Computed values

## Hf4Mg2CN (P-3m1), constrained to the Mg2Ti4CN lattice
PBEsol results
ρ_ph(300 K) in the ab plane: 24.11 micro-ohm cm
phonon-induced electrical resistivity in the c direction at room temperature: 45.46 micro-ohm cm
electron-phonon coupling parameter: 0.340
electronic mean free path at room temperature: 4.954 nm

## SnSi5 (Cmc2_1)
MGGAC results
electron band mass: 0.29 m₀

## In2LaKBr6 (R3)
PET-OMat-S (machine-learned potential) results
elastic tensor component C44: 4.01 GPa
Poisson's ratio (Voigt–Reuss–Hill average): 0.370
longitudinal wave velocity of the polycrystalline aggregate: 2.082 km/s
aggregate shear-wave velocity V_S: 0.944 km/s
elastic-constant Debye temperature T_D: 91.29 K

## NiPt2Co (P4/mmm)
r²SCAN+SOC results
net spin moment: 0.97 μB per atom

## calcium fluoride bromide (F-43m)
r2SCAN results
theoretical electronic band gap: 6.04 eV

## cubic double perovskite strontium aluminum tantalate
SevenNet-l3i5 (machine-learned potential) results
volume: 12.2 A^3/atom

## In2Tl2Rb3CsTe4 (Pm)
r2SCAN results
electron band mass: 0.48 m₀

## Sr3SiO (Imma)
LDA results
volume: 23.9 A^3/atom
experimental value: Sr3SiO (Pnma): volume 25.54 Å³/atom (diffraction)

## Ni6Pt2PdMn3 (C2/m)
PBEsol results
formation energy per atom: -0.16 eV per atom

## Sn2Mo2LaC (P4/mmm)
PET-OMAD-S (machine-learned potential) results
volume: 19.0 A^3/atom

## CuNiAuHf (Pmmm)
r2SCAN results
theoretical electronic band gap: 0.00 eV

## Al3ZnCa2 (R-3m)
MACE-MPA-0 (machine-learned potential) results
volume: 20.8 A^3/atom

## carbon (Fd-3m), +3% (110) biaxial strain
rSCAN results
theoretical direct band gap: 5.042 eV
experimental value: unstrained C (Fd-3m): smallest direct gap 7.3 eV (ultraviolet reflectance with Kramers-Kronig analysis)

## Sn3Si4 (R-3m)
HSE06 results
remark: doubtful
theoretical direct band gap: 0.210 eV

## GaCd2LiS4 (I-42m), -1.5% (001) biaxial strain
HSE06 results
volume: 22.5 A^3/atom

## GaAuYMg (F-43m), +2% [110] uniaxial strain
TM results
remark: doubtful: the cell may not be fully relaxed
strain energy per atom: 2.728 meV atom⁻¹
uniaxial normal stress (compression negative): 2.150 GPa